First-principles data

NiCN₂ (R3̄m), -3% biaxial strain in the (0001) plane
functional: DFT-HSE06
a: 3.077 Å
unit cell dimension c: 14.02 Å
crystal density: 4.277 g/cm^3
avg. NN distance rNN: 1.439 Å
shortest bond length from Ni to its first coordination sphere: 2.099 Å
longest Ni–X distance (X = first-shell neighbor): 2.099 Å

ordered CoGa₀.₅Al₀.₅ (Fm3̄m)
functional: DFT-r2SCAN
a: 5.665 Å
crystal density: 7.840 g/cm^3
avg. NN distance rNN: 2.453 Å

Ir₇Ti (Fm3̄m)
functional: DFT-r2SCAN
a: 7.693 Å
crystal density: 20.33 g/cm^3
avg. NN distance rNN: 2.720 Å
shortest bond length from Ir to its first coordination sphere: 2.720 Å
longest Ir–X distance (X = first-shell neighbor): 2.720 Å

In₂S₃ (C2/m)
functional: DFT-r2SCAN
a: 6.572 Å
b: 11.39 Å
unit cell dimension c: 6.593 Å
crystal density: 4.662 g/cm^3
avg. NN distance rNN: 2.579 Å
conventional-cell β: 109.8 deg
measured: In2S3 (I41/amd): density = 4.63 g/cm³

ottemannite Sn2S3 (Pnma)
functional: r2SCAN+rVV10
a: 8.971 Å
b: 3.760 Å
unit cell dimension c: 14.08 Å
crystal density: 4.667 g/cm^3
avg. NN distance rNN: 2.558 Å
shortest bond length from Sn to its first coordination sphere: 2.509 Å
measured: a = 8.864, b = 3.747, c = 14.02 Å (diffraction, on the paper's own axes), density = 4.87 g/cm³ (ottemannite, synthetic)

Ag₂BaS₂ (P3̄m1)
functional: DFT-r2SCAN
a: 4.385 Å
unit cell dimension c: 7.241 Å
crystal density: 5.746 g/cm^3
avg. NN distance rNN: 2.758 Å
mean nearest-neighbour (NN) distance of barium for a coordination number of 6: 3.138 Å
measured: a = 4.386, c = 7.194 Å (diffraction)

α-Li₃BN₂, at 15 GPa
functional: DFT-PBEsol
a: 4.491 Å
unit cell dimension c: 4.672 Å
crystal density: 2.102 g/cm^3
avg. NN distance rNN: 1.635 Å
shortest bond length from B to its first coordination sphere: 1.328 Å
longest B–X distance (X = first-shell neighbor): 1.328 Å
measured: Li3BN2 (P42/mnm) at ambient pressure: a = 4.644, c = 5.259 Å (single crystal, 295 K, single-crystal X-ray diffraction); Li3BN2 (α, tetragonal, P42212) at ambient pressure: density = 1.747 g/cm³ (calculated from X-ray cell)

Si2SnGe (Cc), +2% uniaxial strain along [001]
functional: DFT-HSE06
a: 8.188 Å
b: 8.133 Å
unit cell dimension c: 7.167 Å
crystal density: 4.243 g/cm^3
avg. NN distance rNN: 2.440 Å
shortest bond length from Ge to its first coordination sphere: 2.416 Å